Ta4OTe9I4 (C2/c): theory against experiment

Volume: calculated: r2SCAN+rVV10 32.5 Å³/atom | expt.: 31.80 Å³/atom (298 K, diffraction)